Task: estimate the r²SCAN+U result for tetragonal LaVO4.
Answer: magnetic moment 0.00 μ_B/atom

Task: estimate the PBE result for La2Cu2I [R-3m].
Answer: magnetic moment 0.00 μ_B/atom

Q: What does HSE06 give for KAgO [I4/mmm]?
A: The volume per atom is 22.6 Å³ per atom.
Measurements on KAgO (I4/mmm) find a volume of 22.40 Å³/atom (diffraction).

Task: estimate the PBE result for Mg2NiN2 [I4/mmm].
Answer: heat of formation -0.37 eV/atom